DFT results

| Crystal | Symmetry | Case | Theory | Remark | Result | experimental value |
|---|---|---|---|---|---|---|
| KLaHfTiO6 | #216 | external pressure of 4 GPa | HSE03 | - | calculated smallest direct gap 3.637 eV | - |
| GaAlN2 | P3m1 | - | GW (G0W0@PBEsol) | - | calculated smallest direct gap 4.319 eV | - |
| Rb2TeCl3Br3 | #160 | - | DFT-PBEsol | - | calculated smallest direct gap 2.412 eV | - |
| ordered AlP0.5Sb0.5 | #160 | -2.4% isotropic strain within the (11-20) plane | PW91 | - | calculated smallest direct gap 0.275 eV | - |
| ordered Na0.5Li0.5Ta0.5Nb0.5O3 | #146 | - | DFT-PBE | - | calculated smallest direct gap 4.302 eV | - |
| Mg4Cd3O7 | #166 | - | DFT-PBE | - | calculated smallest direct gap 0.749 eV | - |
| ordered Ga0.25Al0.75As0.75Sb0.25 | #46 | - | DFT-PBEsol | - | calculated smallest direct gap 0.460 eV | - |
| Zn4SSe2Te | Pmm2 | +2% uniaxial strain along [100], other dimensions held | DFT-PBE | - | calculated smallest direct gap 1.029 eV | - |
| ordered CaSe0.5Te0.5 | #166 | -1% isotropic strain within the (10-10) plane | DFT-PBE | - | calculated smallest direct gap 2.372 eV | - |
| ordered In0.75Ga0.25Se | #156 | +1% isotropic strain within the (0001) plane | PBEsol+D3 | doubtful: the gap is so narrow that the bands may be crossed or inverted | calculated smallest direct gap 0.076 eV | - |
| KBiHf2O6 | #38 | external pressure of 8 GPa | revPBE | - | calculated smallest direct gap 4.151 eV | - |
| Ba2SrTi3O9 | #38 | - | PBE0 | - | calculated smallest direct gap 4.563 eV | - |
| zinc-blende CdS | #216 | - | GW (G0W0@PBE) | - | calculated smallest direct gap 1.792 eV | band gap 2.4 eV (sphalerite) |
| ScPb2TaO6 | #38 | uniaxial [001] strain of +1%, laterally clamped | DFT (LDA) | - | calculated smallest direct gap 2.848 eV | - |
| SrMgO2 | R-3m | at 4 GPa | DFT-r2SCAN | - | calculated smallest direct gap 4.575 eV | - |
| ilmenite-type MnGeO3 | R-3 | -2.4% uniaxial strain along [0001] | DFT-HSE06 | - | calculated smallest direct gap 3.548 eV; largest local magnetic moment (spin contribution) 4.563 μ_B | unstrained MnGeO3 (R-3): ordered moment 4.6 μB (for Mn, 4.2 K, time-of-flight neutron powder diffraction) |
| ZrSi3O8 | #12 | - | PBE0 | - | calculated smallest direct gap 5.654 eV | - |
| Ca3SnI8 | P3m1 | on the lattice of Pb3SnI8 | HSE06@PBE | - | calculated smallest direct gap 2.855 eV | - |
| ordered Cd0.75Mg0.25S | #65 | - | HSE06@PBE | - | calculated smallest direct gap 1.100 eV | - |
| ordered Ba0.5Ca0.5TiO3 | #44 | - | DFT-PBE | - | calculated smallest direct gap 2.462 eV | - |
| InGaO3 | #161 | +1.5% isotropic strain within the (0001) plane | AM05 | - | calculated smallest direct gap 1.379 eV | unstrained InGaO3 (β-Ga2O3 type, C2/m): band gap 3.3 eV (approximate) |
| CdCl2-type CdBr2 | #166 | - | HSE06@PBE | - | calculated smallest direct gap 3.992 eV | band gap 4.5 eV |
| InAl2P3 | #146 | in the InGa2P3 lattice | HSE06@PBE | - | calculated smallest direct gap 2.538 eV | - |
| GeSi3O8 | C2/m | -0.8% biaxial strain in the (001) plane | DFT-r2SCAN | - | calculated smallest direct gap 4.862 eV | - |